Calculated properties

| crystal | space group | case | experimental value | functional | remark | result |
|---|---|---|---|---|---|---|
| UO2Br | Cmcm | +1.6% uniaxial strain along [100] | - | LDA+U+SOC | - | highest spin moment of any atom 0.217 Bohr magnetons; maximum on-site orbital magnetic moment (absolute value) 0.500 Bohr magnetons |
| gamma-manganese monosulfide | P63mc | - | ordered moment = 5 μB (wurtzite, for Mn) | r2SCAN | not the ground state | highest spin moment of any atom 4.309 Bohr magnetons |
| Nb3CrC2N2 | P3m1 | spins ferromagnetic | - | HSE06 | - | highest spin moment of any atom 2.701 Bohr magnetons |
| Sc3TiO | Pm-3m | on the lattice of Sc3SnO | - | MGGAC | doubtful: differences from other cells or methods may come from unequal k-meshes, smearings or other settings | highest spin moment of any atom 1.364 Bohr magnetons |
| CmS2 | P21/m | +0.8% uniaxial strain along [001] | - | PBEsol+D4 | - | highest spin moment of any atom 6.503 Bohr magnetons; energy relative to the unstrained structure 0.514 meV per atom; longitudinal stress in uniaxial tension (+) or compression (−) 1.132 GPa |
| BaV3O8 | P21/m | - | - | HSE06 | - | highest spin moment of any atom 0.983 Bohr magnetons |
| Tl2Co2Ga2O9 | Pbam | - | - | PBE+U | - | highest spin moment of any atom 0.040 Bohr magnetons |
| SbNiF6 | R-3 | at 3 GPa | - | HSE06 | - | highest spin moment of any atom 1.739 Bohr magnetons |
| CrGaB2O6 | R-3 | +2.25% uniaxial strain along [0001] | - | AK13 | - | highest spin moment of any atom 2.963 Bohr magnetons |
| VAlF5 | Immm | - | - | LAK | - | highest spin moment of any atom 2.711 Bohr magnetons |
| Tl4MoS4 | P-43m | - | - | r2SCAN | doubtful | highest spin moment of any atom 1.398 Bohr magnetons |
| BaMoSe3 | P63/mmc | at 3 GPa | - | HSE06 | - | highest spin moment of any atom 1.507 Bohr magnetons |
| LaCrO3 (lanthanum chromium oxide) | Pnma | - | ordered moment = 2.5 μB (orthorhombic perovskite, for Cr, neutron diffraction) | r2SCAN | not the ground state | highest spin moment of any atom 2.792 Bohr magnetons |
| Zn3MnO4 | Pmmm | - | - | WC | - | highest spin moment of any atom 4.227 Bohr magnetons |
| HfZrMoTiO8 | P222 | -0.8% uniaxial strain along [010] | - | r²SCAN+D3(BJ) | - | highest spin moment of any atom 1.195 Bohr magnetons; energy relative to the unstrained structure 0.667 meV per atom; longitudinal stress in uniaxial tension (+) or compression (−) -2.567 GPa |
| Cs2MnF6 | P-3m1 | +2% biaxial strain in the (0001) plane, other dimensions held | - | PBEsol | - | highest spin moment of any atom 2.701 Bohr magnetons; magnetocrystalline anisotropy K per atom (K > 0 for an easy axis) 0.009 meV per atom; magnetocrystalline anisotropy energy per unit volume (positive values favor an easy axis) 0.076 MJ/m³; orbital magnetic moment of the most magnetic element -0.025 Bohr magnetons; energy relative to the unstrained structure 1.567 meV per atom; average in-plane stress (tensile positive) 1.215 GPa |
| MnBiO4 | I41/amd | spins up-down-up-down | - | r²SCAN0 | - | highest spin moment of any atom 1.964 Bohr magnetons; ΔE vs. the calculation with initially parallel spins -0.298 meV per Mn atom |
| MgCu2ZnO4 | C2 | - | - | HSE06 | - | highest spin moment of any atom 0.755 Bohr magnetons |
| AgMnTiS4 | Imma | - | - | HISS | - | highest spin moment of any atom 3.905 Bohr magnetons |
| ZnMn2CrO6 | R3 | +1.5% biaxial strain in the (0001) plane, other dimensions held | - | PBEsol | - | highest spin moment of any atom 3.154 Bohr magnetons; energy relative to the unstrained structure 5.877 meV per atom; average in-plane stress (tensile positive) 6.908 GPa |
| CuZrF6 (copper(II) hexafluorozirconate) | P21/c | - | - | HSE06 | - | highest spin moment of any atom 0.844 Bohr magnetons |
| TiRhCoGe | R3m | -1.6% biaxial strain in the (0001) plane | - | r2SCAN | - | highest spin moment of any atom 1.536 Bohr magnetons |
| Cu4CoSi2S7 | C2 | - | - | PBE0-1/3 | not the ground state | highest spin moment of any atom 2.636 Bohr magnetons |
| VIn3O6 | R3 | spins alternating (10-10) planes | - | r2SCAN | - | highest spin moment of any atom 1.802 Bohr magnetons |
| ReTe2Cl12 | P-1 | +2.4% uniaxial strain along [001] | - | r²SCAN+rVV10 | - | highest spin moment of any atom 2.396 Bohr magnetons; energy relative to the unstrained structure 0.730 meV per atom; longitudinal stress in uniaxial tension (+) or compression (−) 0.475 GPa |
| CuMnO2 | P-1 | - | ordered moment = 3.03 μB (triclinic low-temperature crednerite (C-1 setting), for Mn, 4 K, neutron powder diffraction) | r2SCAN | - | highest spin moment of any atom 3.699 Bohr magnetons |
| VHfTaO6 | P42nm | - | - | HSE06 | - | highest spin moment of any atom 1.852 Bohr magnetons |
| α-oxygen (O) | - | -4.5% biaxial strain in the (100) plane, other dimensions held | - | HSE06+D3(BJ) | - | highest spin moment of any atom 0.835 Bohr magnetons |
| La2FeCoO6 | R-3 | - | - | PBEsol | - | highest spin moment of any atom 3.533 Bohr magnetons; median of the optical transition energies 1.180 eV |
| CuV2O6 (copper(II) metavanadate) | P-1 | -0.8% biaxial strain in the (001) plane | unstrained CuV2O6 (triclinic, P-1): ordered moment = 0.7 μB (for Cu, 0 K, powder neutron diffraction with NMR extrapolation) | r2SCAN | - | highest spin moment of any atom 0.662 Bohr magnetons; energy relative to the unstrained structure 0.439 meV per atom; average in-plane stress (tensile positive) -0.628 GPa |
| RbGdTe2 | R-3m | - | - | HSE06 | - | highest spin moment of any atom 6.884 Bohr magnetons |
| RbIrSbO6 | P312 | +5.4% shear strain between [11-20] and [0001] | - | r2SCAN | - | highest spin moment of any atom 1.519 Bohr magnetons; energy relative to the unstrained structure 2.041 meV per atom; shear stress 0.667 GPa |